Crystal & Space group & Case & Functional & Remark & Result & experimental value \\
\hline
B$_2$La$_2$NiPtRh$_4$ & No. 139 & - & HSE06 & - & computed VBM–CBM gap 0.0 eV & - \\
ordered CaS$_{0.8}$Se$_{0.2}$ & No. 12 & - & PBEsol & - & computed VBM–CBM gap 2.0 eV & - \\
Zn5S4Te & P3m1 & -2% uniaxial strain along [1-100] & HSE06 & - & cell parameter a 3.885 Å; c 32.39 Å; crystal density 4.508 g/cm^3; avg. NN distance r$_{NN}$ 2.371 Å; shortest Te–neighbor distance in the first coordination shell 2.545 Å; longest Te–X distance (X = first-shell neighbor) 2.650 Å & - \\
MgGeN$_2$ (magnesium germanium nitride) & No. 160 & -0.5% [0001] uniaxial strain & HSE06 & - & computed E$_g$^dir 1.522 eV; strain-induced change in total energy 0.318 meV/atom; uniaxial stress σ (positive in tension) -1.541 GPa & MgGeN2 (Pna21): band gap = 4.28 eV (film, optical transmittance) \\
MgCaO2 & Pmmn & - & r²SCAN & - & mean atomic volume 12 A^3/atom & - \\
tantalum selenide Ta$_2$Se & No. 129 & +2.4% strain along [100], no Poisson relaxation & r²SCAN & - & near-Fermi-level density of states (DOS, window half-width ≈ 0.2 eV) 0.561 states/eV per atom & - \\
Ca3AuN & Pm-3m & - & TPSS & - & computed VBM–CBM gap 0.0 eV & - \\
SrMg$_2$Cu intermetallic & No. 160 & - & PBEsol & - & K$_0$ 30 GPa & - \\
Ba$_3$CdTa$_2$O$_9$ (barium cadmium tantalate) & No. 164 & - & r²SCAN & - & computed E$_g$^dir 4.247 eV & - \\
CN$_3$RuTi$_3$ & No. 99 & - & PBEsol & - & near-Fermi-level density of states (DOS, window half-width ≈ 0.2 eV) 0.453 states/eV per atom & - \\
Zr4VWN6 & C2/m & - & PBEsol+DMFT & not the ground state & maximum PM-phase persistent d-shell moment 2.387 μ_B; largest instantaneous d-electron local moment 2.664 μ_B & - \\
Li2Be2PSb & P4mm & - & PET-OMat-S (machine-learned potential) & - & mean atomic volume 15 A^3/atom & - \\
ordered Mg$_{0.2}$Cd$_{0.4}$Zn$_{0.4}$O & No. 160 & -1% equibiaxial strain in (10$\bar{1}$0) & PBEsol & - & computed VBM–CBM gap 0.2 eV & - \\
barium copper oxide BaCu$_3$O$_4$ & No. 65 & - & r2SCAN+rVV10 & - & largest atomic spin magnetic moment 0.568 μ_B & - \\
Ag$_2$Al intermetallic & No. 189 & - & r²SCAN & - & phonon-limited basal-plane resistivity at 300 K 6.150 μΩ·cm; e-ph resistivity at 300 K (I ∥ c) 10.71 μΩ·cm; electron-phonon interaction constant lambda 0.289; mean free path of electrons at 300 K 19.30 nm & Ag2Al (P63/mmc): resistivity = 29.7 μΩ cm (298 K) \\
ordered In$_{0.6}$Al$_{0.4}$Sb$_{0.4}$As$_{0.6}$ & No. 160 & - & OFR2 & - & ΔE$_f$ -0.3 eV per atom & - \\